Computed values

Sc6C2O2N (No. 164) was studied in DFT (r2SCAN), where its enthalpy of formation equals -1.94 eV atom⁻¹.
Within r2SCAN+rVV10, Sb2Se (No. 164) is found to have an enthalpy of formation of -0.14 eV atom⁻¹.
In the lab, PbWO4 (tetragonal, I41/a) shows a formation enthalpy of -1121.3 kJ/mol (298 K). Within DFT (r2SCAN), lead(II) tungstate-III (No. 14) is found to have an enthalpy of formation of -2.06 eV atom⁻¹.
Within DFT (r2SCAN), Ca3Pt2Ga2 (Pbcm) is found to have an enthalpy of formation of -0.94 eV atom⁻¹.
Eu2Cu3Ag6In8 (No. 166) was studied in DFT (r2SCAN), where its enthalpy of formation equals -0.22 eV atom⁻¹.
Within r2SCAN+rVV10, Pb4PoTe3 (No. 221) is found to have an enthalpy of formation of -0.45 eV atom⁻¹.
Within DFT (r2SCAN), Zr6N5 (No. 139) is found to have an enthalpy of formation of -1.76 eV atom⁻¹.
Within r2SCANh, Ba3ScBi3 (No. 12) is found to have an enthalpy of formation of -1.14 eV atom⁻¹.
In the lab, MoTe2 (P21/m) shows a formation enthalpy of -84 kJ/mol (powder, 298.15 K, quoted from O'Hare and Hope). 2H-MoTe2 (P63/mmc) was studied in r2SCAN+D4, where its enthalpy of formation equals -0.31 eV atom⁻¹.
Ti5CS4 (No. 166) was studied in DFT (r2SCAN), where its enthalpy of formation equals -1.55 eV atom⁻¹.
Within DFT-PBEsol, lanthanum dititanate (No. 4) is found to have an enthalpy of formation of -3.42 eV atom⁻¹.
ruthenium tetraboride (No. 137) was studied in hybrid DFT (HSE06), where its enthalpy of formation equals -0.09 eV atom⁻¹.